Computed values

Calculations on MgTaRuCo (#216) with DFT (PBEsol) yield a unit-cell parameter a of 6.081 Å.
Calculations on CuAu23Si4 (#139) with DFT (r2SCAN) yield a unit-cell parameter a of 8.365 Å and a c of 13.96 Å.
With DFT (PBEsol), we obtain for an In_Bi center (5-fold site) in BaAg2Bi2 (#67) (substituted fraction x = 1/12) (remark: doubtful: the k-mesh, or the interpolation on it, may be too coarse) a unit-cell parameter a of 6.896 Å and a lattice constant b of 6.939 Å.
With HSE06+D3, we obtain for TaMoReSe6 (#8) a unit-cell parameter a of 13.34 Å, a lattice constant b of 3.289 Å, a c of 10.03 Å, a mass per unit volume of 8.403 g/cm^3, an average nearest-neighbor distance of 2.506 Å and a conventional unit-cell parameter β of 122.7 deg.
With DFT (r2SCAN), we obtain for a Sb_Ge center (site 5 of 8) in Sn3Si5Ge8 (#160) (substituted fraction x = 1/24) a unit-cell parameter a of 4.097 Å, a c of 80.19 Å, a mean dopant–neighbour distance over the 4 closest atoms of 2.699 Å and a change in average atomic volume of 1.304 %.
Calculations on PtNiRu2 (#99) with DFT (PBEsol) yield a unit-cell parameter a of 2.666 Å, a c of 7.361 Å, a mass per unit volume of 14.47 g/cm^3, an average nearest-neighbor distance of 2.594 Å and an average nearest-neighbor distance around Ru (CN = 12) of 2.641 Å.
With DFT (r2SCAN), we obtain for an Al_Cd center (site 1 of 2) in MgCd3Se2Te2 (#35) (substituted fraction x = 1/12) a unit-cell parameter a of 8.919 Å, a lattice constant b of 8.954 Å, a c of 6.283 Å, a mean dopant–neighbour distance over the 4 closest atoms of 2.550 Å and a change in average atomic volume of -0.126 %.
Calculations on a Ru_Co center in CoPt9Pd2 (#123) (substituted fraction x = 1/4) with DFT (r2SCAN) (remark: not the ground state) yield a unit-cell parameter a of 3.909 Å, a c of 11.77 Å, a mean dopant–neighbour distance over the 12 closest atoms of 2.748 Å and a change in average atomic volume of 0.344 %.
With DFT (r2SCAN), we obtain for a Li_Pd center in MgRh2PdB (#10) (substituted fraction x = 1/6) a unit-cell parameter a of 4.077 Å, a lattice constant b of 4.077 Å, a c of 4.116 Å, a mean dopant–neighbour distance over the 2 closest atoms of 2.009 Å and a change in average atomic volume of -0.497 %.
Calculations on Ga5P2AsSb2 (#5) with DFT (r2SCAN) yield a unit-cell parameter a of 5.766 Å, a lattice constant b of 28.83 Å and a c of 4.076 Å.
Calculations on a Bi_Zn center in ZnAl2GeN4 (#121) (substituted fraction x = 1/5) with DFT (r2SCAN) yield a unit-cell parameter a of 4.525 Å, a c of 8.782 Å, a mean dopant–neighbour distance over the 4 closest atoms of 2.328 Å and a change in average atomic volume of 3.533 %.
Calculations on PdCu2Se4 (Imma) with DFT (r2SCAN) yield a unit-cell parameter a of 7.116 Å, a lattice constant b of 7.323 Å and a c of 10.63 Å.
Calculations on Pd substituting for Al in Ti3Al (P63/mmc) (1 in 6) with DFT (r2SCAN) yield a unit-cell parameter a of 5.722 Å, a c of 4.657 Å, a mean dopant–neighbour distance over the 12 closest atoms of 2.864 Å and a change in average atomic volume of -0.326 %.
With DFT (PBEsol), we obtain for Mn substituting for Fe in FePdNi2N (P4/mmm) (1 in 6) a unit-cell parameter a of 3.757 Å, a c of 3.795 Å, a mean dopant–neighbour distance over the 2 closest atoms of 1.913 Å and a change in average atomic volume of 0.336 %.
Calculations on a Zn_In center (12-fold site) in NiIn4 (#166) (substituted fraction x = 1/28) with DFT (r2SCAN) (remark: doubtful) yield a unit-cell parameter a of 7.009 Å, a c of 8.553 Å, a mean dopant–neighbour distance over the 12 closest atoms of 3.427 Å and a change in average atomic volume of -0.504 %.
With DFT (r2SCAN), we obtain for Fe substituting for Ga (site 2 of 3) in Ga3AlBAs5 (Cm) (1 in 15) a unit-cell parameter a of 12.85 Å, a lattice constant b of 3.868 Å, a c of 9.535 Å, a mean dopant–neighbour distance over the 4 closest atoms of 2.410 Å and a change in average atomic volume of -0.098 %.
Calculations on AgHg2BSe4 (#82) with DFT (r2SCAN) yield a unit-cell parameter a of 5.812 Å and a c of 11.43 Å.
With DFT (r2SCAN), we obtain for a Cd_Ag center in ScPd2Ag (#123) (substituted fraction x = 1/8) a unit-cell parameter a of 4.154 Å, a c of 3.795 Å, a mean dopant–neighbour distance over the 12 closest atoms of 2.875 Å and a change in average atomic volume of 0.841 %.
With DFT (r2SCAN), we obtain for a P_Zn center in tetragonal spinel ZnV2O4 (substituted fraction x = 1/4) (remark: not the ground state; doubtful) a unit-cell parameter a of 5.891 Å, a c of 8.570 Å, a mean dopant–neighbour distance over the 4 closest atoms of 1.905 Å and a change in average atomic volume of 0.895 %.
With r²SCAN+D3(BJ), we obtain for Pt5S4Se5Te (P3m1) a unit-cell parameter a of 3.684 Å and a c of 25.97 Å.
Calculations on CsRbAuP (Amm2) with DFT (r2SCAN) yield a unit-cell parameter a of 6.574 Å, a lattice constant b of 10.67 Å and a c of 7.619 Å.
With DFT (r2SCAN), we obtain for an Al_Zn center (site 2 of 3) in Mg4CdZn3O8 (#156) (substituted fraction x = 1/12) a unit-cell parameter a of 3.285 Å, a c of 21.08 Å, a mean dopant–neighbour distance over the 4 closest atoms of 1.803 Å and a change in average atomic volume of -0.088 %.
With DFT (PBEsol), we obtain for a Ni_Se center (3-fold site) in Bi2Se3O10 (#15) (substituted fraction x = 1/6) a unit-cell parameter a of 15.76 Å, a lattice constant b of 7.685 Å, a c of 8.046 Å, a mean dopant–neighbour distance over the 3 closest atoms of 1.730 Å and a change in average atomic volume of 2.036 %.
With hybrid DFT (HSE06), we obtain for BaMgLa2O5 (#71) a unit-cell parameter a of 3.879 Å, a lattice constant b of 6.036 Å, a c of 11.88 Å, a mass per unit volume of 6.202 g/cm^3, an average nearest-neighbor distance of 2.291 Å and an average nearest-neighbor distance around La (CN = 7) of 2.479 Å.
With hybrid DFT (HSE06), we obtain for In3Ga2P5 (I-4m2) a unit-cell parameter a of 4.038 Å, a c of 28.78 Å, a mass per unit volume of 4.521 g/cm^3, an average nearest-neighbor distance of 2.466 Å and a minimum interatomic distance of 2.402 Å.
Calculations on a Ni_Co center (site 2 of 2) in Hf3Zr3Co4Si6 (#38) (substituted fraction x = 1/12) with DFT (r2SCAN) yield a unit-cell parameter a of 12.80 Å, a lattice constant b of 3.817 Å, a c of 9.957 Å, a mean dopant–neighbour distance over the 4 closest atoms of 2.327 Å and a change in average atomic volume of 0.044 %.
With hybrid DFT (HSE06), we obtain for RbReO4 (#88) a unit-cell parameter a of 5.965 Å, a c of 13.29 Å, a mass per unit volume of 4.716 g/cm^3, an average nearest-neighbor distance of 1.930 Å and a minimum interatomic distance of 1.720 Å. As measured, it has a = 5.833, c = 13.258 Å (powder XRD) and a density of 4.99 g/cm³ (H0_4).
Calculations on 4H-PbI2 with r²SCAN+D3(BJ) yield a unit-cell parameter a of 4.581 Å and a c of 14.20 Å. Measurements on it find a = 4.557, c = 13.958 Å (Cd(OH)Cl type (C27)).
With DFT (r2SCAN), we obtain for Hf substituting for Pt in L12 TiPt3 (Pm-3m) (1 in 24) a unit-cell parameter a of 3.936 Å, a mean dopant–neighbour distance over the 12 closest atoms of 2.815 Å and a change in average atomic volume of 1.174 %.
With HSE06+D3, we obtain for Nb substituting for Si (site 2 of 2) in SiSe2 (P21/c) (1 in 8) a unit-cell parameter a of 6.607 Å, a lattice constant b of 16.91 Å, a c of 6.344 Å, a mean dopant–neighbour distance over the 4 closest atoms of 2.488 Å and a change in average atomic volume of 1.956 %.
Calculations on monoclinic Ga2Se3 with DFT (r2SCAN) yield a unit-cell parameter a of 6.722 Å, a lattice constant b of 11.82 Å and a c of 6.691 Å. In the lab, Ga2Se3 (Cc) shows a = 6.66 Å (diffraction structure determination, on the paper's own axes).
Calculations on a Pb_Ge center (site 1 of 2) in La8Ge5Te (#82) (substituted fraction x = 1/10) with DFT (r2SCAN) yield a unit-cell parameter a of 9.487 Å, a c of 9.440 Å, a mean dopant–neighbour distance over the 8 closest atoms of 3.345 Å and a change in average atomic volume of 1.492 %.